First-principles data

Task: estimate the PET-MAD-S 1.6 (machine-learned potential) result for MoSiC2 (space group P3m1).
Answer: ΔE_f 0.1 eV atom⁻¹

Q: What does HSE06+D3(BJ) give for Ga3Al3As5Sb (space group P3m1)?
A: The theoretical band-gap energy is 0.5 eV.

Task: estimate the SCAN result for ordered PtS0.75Se0.75Te0.5 (space group Pm) (remark: doubtful: it includes the strain energy of another functional's geometry).
Answer: ΔE_f -0.4 eV atom⁻¹

Q: What does r2SCAN give for Li2VNbO6 (space group R3) (remark: doubtful: it includes the strain energy of another functional's geometry)?
A: The ΔE_f is -2.6 eV atom⁻¹.

Q: What does PBE+D3(BJ) give for MoSTe (space group Cm)?
A: The cell volume per atom is 21 Å³ per atom.

Task: estimate the RPBE result for elpasolite cesium lithium lanthanum chloride.
Answer: bulk modulus B 19 GPa

Task: estimate the PBEsol result for ordered Sn0.25Ge0.75 (space group P3m1) ([0001] axis strained uniaxially by -1.2%).
Answer: length of lattice vector a 4.179 angstrom, cell parameter along the c axis 13.50 angstrom, ρ 5.475 g/cc, mean nearest-neighbour (NN) spacing 2.515 angstrom, d_min(Ge–first shell) 2.450 angstrom and first-shell Ge bond distance (max.) 2.643 angstrom

Task: estimate the PBEsol result for ZrNbC2 (space group R-3m).
Answer: ρ 7.326 g/cc, mean nearest-neighbour (NN) spacing 2.259 angstrom, length of lattice vector a 3.214 angstrom, cell parameter along the c axis 15.82 angstrom and mean distance between the niobium site and the 6 closest atoms 2.240 angstrom

Task: estimate the HSEsol result for PbBr2 (lead dibromide) (space group P6_3mc).
Answer: theoretical band-gap energy 3.3 eV
As measured, PbBr2 (Pnma) has a band gap of 4.1 eV (8 K, two-photon excitation spectroscopy).

Task: estimate the PBEsol result for ordered Mo0.5W0.5O2 (space group Cmmm).
Answer: near-Fermi-level density of states (DOS, window half-width ≈ 0.2 eV) 0.288 states/eV per atom

Task: estimate the SevenNet-l3i5 (machine-learned potential) result for Ir2ZnC2 (space group I4/mmm) (remark: doubtful: it relaxed to a cell whose proportions differ from the given one's by over 8%).
Answer: bulk modulus B 193 GPa

Q: What does PBE give for AlB2P3 (space group P3m1) (+1% axial strain along [0001] at fixed cross-section)?
A: The mean nearest-neighbour (NN) spacing is 2.044 angstrom, the d_min(Al–first shell) is 2.248 angstrom and the first-shell Al bond distance (max.) is 2.412 angstrom.

Task: estimate the PBE result for ordered MnS0.5Se0.5 (space group P-6m2) (remark: doubtful: it includes the strain energy of another functional's geometry).
Answer: ΔE_f -0.5 eV atom⁻¹

Task: estimate the rev-vdW-DF2 result for LaRhGe3 (space group I4mm) (on the lattice of LaRhSi3).
Answer: near-Fermi-level density of states (DOS, window half-width ≈ 0.2 eV) 0.306 states/eV per atom

Q: What does HSE06@PBE give for Pb2AlNbO6 (space group P4/mmm) (+3% axial strain along [110] at fixed cross-section)?
A: The theoretical E_g (direct) is 2.477 eV.

Task: estimate the PBEsol result for LaCu3S3 (space group R-3).
Answer: cell volume per atom 18 Å³ per atom

Q: What does PBE give for ordered CdS0.75Se0.25 (space group R3m) (biaxially strained by -1% in the (0001) plane)?
A: The orientationally averaged effective hole mass (harmonic average) is 0.316 m_0, the strain energy E_s is 1.827 meV atom⁻¹ and the mean biaxial stress (tension positive) is -0.913 GPa.

Q: What does PBE give for L12 PdNi3 (space group Pm-3m)?
A: The ρ is 9.694 g/cc, the mean nearest-neighbour (NN) spacing is 2.577 angstrom, the length of lattice vector a is 3.644 angstrom and the mean distance between the palladium site and the 12 closest atoms is 2.577 angstrom.

Q: What does PBEsol give for CoPd3Ni2Si3 (space group I-4m2)?
A: The ΔE_f is -0.2 eV atom⁻¹.

Task: estimate the PBE result for TiVZn6 (space group P4/mmm) ([110] axis strained uniaxially by +0.5%).
Answer: near-Fermi-level density of states (DOS, window half-width ≈ 0.2 eV) 0.671 states/eV per atom, strain energy E_s 0.144 meV atom⁻¹ and longitudinal stress in uniaxial tension (+) or compression (−) 0.678 GPa

Q: What does MACE-MPA-0 (machine-learned potential) give for ordered Mg0.5Zn0.5O (space group Ima2) ([010] axis strained uniaxially by +2.25%)?
A: The cell volume per atom is 12 Å³ per atom.

Task: estimate the LDA result for ZrSiGe2 (space group P3m1) (remark: doubtful: it includes the strain energy of another functional's geometry).
Answer: ΔE_f 0.3 eV atom⁻¹

Task: estimate the PBE result for a nanosheet of WS2 (tungsten disulphide) (in-plane ε_xx = ε_yy = +2%) (remark: without LO-TO splitting).
Answer: highest optical phonon frequency at Γ 416 cm^-1

Q: What does PBE give for NiCu2Al3 (space group P-3m1)?
A: The bulk modulus B is 134 GPa.

Q: What does B3LYP give for SnTiS2Se2 (space group P3m1) (biaxially strained by -0.5% in the (0001) plane) (remark: doubtful: the step to a band edge, which was taken from another method's bands, may not hold here)?
A: The theoretical E_g (direct) is 1.393 eV.

Task: estimate the SevenNet-l3i5+D3(BJ) (machine-learned potential) result for InGa2Sb3 (space group P6_3mc).
Answer: G_H 14.27 GPa, aggregate Young's modulus Y (VRH) 38.05 GPa, C11 56.56 GPa, C12 27.85 GPa, C13 26.18 GPa and C33 69.37 GPa

Q: What does PBEsol give for LiScTe2 (space group R-3m)?
A: The lowest zone-center optical phonon frequency (negative if imaginary) is 93.26 cm^-1.

Q: What does PBE give for Li2CoTiO4 (space group C2/m) (remark: doubtful: the gap is so narrow that the bands may be crossed or inverted)?
A: The theoretical band-gap energy is 0.0 eV.

Q: What does rev-vdW-DF2 give for TaMoPt2Se8 (space group P-6m2) ([1-100] axis strained uniaxially by -1.6%)?
A: The near-Fermi-level density of states (DOS, window half-width ≈ 0.4 eV) is 0.541 states/eV per atom, the strain energy E_s is 1.844 meV atom⁻¹ and the longitudinal stress in uniaxial tension (+) or compression (−) is -1.726 GPa.

Q: What does PET-OMAD-S (machine-learned potential) give for hexagonal tungsten mononitride (space group P-6m2)?
A: The cell volume per atom is 10 Å³ per atom.
In the lab, it shows a volume of 10.23 Å³/atom (diffraction).

Q: What does Tersoff (force field) give for GeSi5 (space group C2/m) ([001] axis strained uniaxially by -1%)?
A: The cell volume per atom is 20 Å³ per atom.

Task: estimate the r2SCAN result for TiW2NbSi4 (space group Pmm2) ([010] axis strained uniaxially by +2%).
Answer: cell volume per atom 15 Å³ per atom